Simulation summary

1. monoclinic Mg4Se2I3Br in No. 8: optB86b-vdW volume 27.4 Å^3/atom
2. AgCuZnSnTe4 in Ama2: PET-OMAD-S (machine-learned potential) transverse elastic wave velocity in the polycrystal 1.538 km/s, Debye temperature from elastic constants 166.4 K
3. tetragonal LiO4Cl in No. 137: MACE-MPA-0 (machine-learned potential) volume 15.6 Å^3/atom; vs observed: LiO4Cl (Pnma): volume = 11.91 Å³/atom (173 K, diffraction)
4. monoclinic AlNbCN in No. 12: MACE-MPA-0 (machine-learned potential) ΔHf -0.48 eV atom⁻¹